{"formula": "trigonal In₄NP₃", "sg": "P3m1, trigonal", "case": "(112̄0)-oriented surface, film thickness 8.0 Å", "xc": "HISS", "conduction band minimum below the vacuum level [eV]": 4.05}
{"formula": "tetragonal TiTaCo₂Al₄", "sg": "P4mm, tetragonal", "xc": "DFT (PBEsol)", "electronic density of states near the Fermi level (within about 0.4 eV) [states/eV per atom]": 0.703}
{"formula": "tetragonal Pt₅TlP", "sg": "P4/mmm, tetragonal", "xc": "r2SCAN+rVV10", "electronic density of states near the Fermi level (within about 0.4 eV) [states/eV per atom]": 0.237}
{"formula": "rhombohedral LaCrO₃", "xc": "hybrid DFT (HSE06)", "remark": "not the ground state; doubtful: it includes the strain energy of another functional's geometry", "ΔEf [eV/atom]": -3.08, "measured": "LaCrO3 (Pnma): formation enthalpy = -1536 kJ/mol (298.15 K, from solid-state cell emf measured at 875-1175 K)"}
{"formula": "Nb₂Co₃Sn", "case": "(101̄0) thin film, around 9 Å in thickness, indices relative to the ordered structure's axes", "xc": "BEEF-vdW", "electronic density of states near the Fermi level (within about 0.2 eV) [states/eV per atom]": 1.299}
{"formula": "Ba2CuAsO", "sg": "P21/m", "xc": "hybrid DFT (HSE06)", "calculated band-gap energy [eV]": 1.27}
{"formula": "Cu2CdSiSe4", "sg": "Aem2", "xc": "DFT (r2SCAN)", "calculated band-gap energy [eV]": 0.00}
{"formula": "hexagonal Ba₃CaRu₂O₉", "sg": "P6₃/mmc, hexagonal", "xc": "Hartree-Fock", "remark": "not the ground state", "calculated width of the largest electronic gap close to EF [eV]": 9.700, "calculated E_LUMO − E_HOMO [eV]": 9.700}